DFT results

1. Sr3FeSi5O14 (P1): PBE+U net moment 0.2 μB/atom
2. L10 NiFe: DFT-LDA net moment 1.5 μB/atom; vs observed: NiFe (alloy, Fm-3m): saturation moment per atom 1.64 μB (magnetic induction)